Computed values

[DFT-HSE06] WMo3Se4Te4 (Pmm2, No. 25): theoretical widest gap near the Fermi level = 1.213 eV, theoretical gap between filled and empty levels = 1.213 eV
[HISS] TiSnPtS6 (Cm, No. 8), neutral interstitial Ti (Ti_i), 27-atom cell: theoretical widest gap near the Fermi level = 1.100 eV, theoretical gap between filled and empty levels = 0.949 eV
[optB88-vdW] HPbSeBr (C2/m, No. 12), S replacing Br (SBr), 1 in 6: theoretical widest gap near the Fermi level = 1.600 eV, theoretical gap between filled and empty levels = 0.000 eV
[DFT-HSE06] ZrGe2O6 (C2/c, No. 15), vanadium replacing Zr, 1 in 4 (remark: doubtful): theoretical widest gap near the Fermi level = 2.984 eV
[DD-r2SCANH] ordered WS1.5Te0.5 (P2/m, No. 10), neutral S vacancy defect (VS) (site 2 of 3), 24-atom cell: theoretical widest gap near the Fermi level = 0.702 eV, theoretical gap between filled and empty levels = 0.702 eV
[DFT-PBEsol] BaCoP2O7 (P-1, No. 2), Ge replacing P (GeP) (site 1 of 2), 1 in 12 (remark: doubtful): theoretical widest gap near the Fermi level = 0.378 eV
[HSE06+SOC] hexagonal lanthanum oxide: theoretical widest gap near the Fermi level = 5.387 eV, theoretical gap between filled and empty levels = 5.387 eV [measured: band gap 5.5 eV]
[DFT-r2SCAN] Tl2AlF5 (Cmcm), Hg substituting for Tl, 1 in 8: theoretical widest gap near the Fermi level = 2.433 eV, theoretical gap between filled and empty levels = 0.781 eV
[DFT-HSE06] HgPF6Br, two-dimensional (2D) nanosheet (remark: doubtful): theoretical widest gap near the Fermi level = 3.717 eV
[DFT-HSE06] La2Cl5At (Pm, No. 6), neutral Cl antisite on the At site (ClAt), 32-atom cell (remark: doubtful: this method may have relaxed the cell to another structure than the given one): theoretical widest gap near the Fermi level = 3.849 eV, theoretical gap between filled and empty levels = 3.849 eV
[RS-DDH] NiBF5 (C2/c, No. 15), Cl replacing F (ClF) (site 1 of 3), 1 in 20 (remark: not the ground state): theoretical widest gap near the Fermi level = 7.363 eV, theoretical gap between filled and empty levels = 7.363 eV, net spin moment of the cell = 8 μB, largest spin moment on one atom = 1.818 μB
[DFT-HSE06] Ti2Pt2InSb (I-42d), neutral In-on-Ti antisite, 24-atom cell: theoretical widest gap near the Fermi level = 1.084 eV, theoretical gap between filled and empty levels = 0.000 eV
[DFT (LDA)] Cd2SSe (Pmm2), Ga substituting for Cd (site 5 of 6), 1 in 16: theoretical widest gap near the Fermi level = 0.257 eV, theoretical gap between filled and empty levels = 0.000 eV
[DD-RSH-CAM] wurtzite-derived Zn2PN3, Sb replacing N (SbN) (next to 1 P), 1 in 18: theoretical widest gap near the Fermi level = 3.071 eV, theoretical gap between filled and empty levels = 3.071 eV [measured: undoped Zn2PN3 (Cmc21): band gap 3.8 eV (powder, 295 K, diffuse reflectance)]
[r2SCAN+rVV10] PbSnO3 (C2/c), neutral Sn vacancy (site 1 of 2), 40-atom cell (remark: doubtful): theoretical widest gap near the Fermi level = 1.023 eV [measured: undoped PbSnO3 (Fd-3m): band gap 2.8 eV (powder, UV-vis diffuse reflectance)]
[DFT-HSE06] InAl3P2As2 (Amm2, No. 38), neutral As vacancy defect (VAs) (next to 4 Al), 32-atom cell (remark: doubtful: the moment doesn't fit the electron count, so bands are partly filled on this k-mesh): theoretical widest gap near the Fermi level = 0.718 eV, theoretical gap between filled and empty levels = 0.000 eV, net spin moment of the cell = 0.501 μB, largest spin moment on one atom = 0.042 μB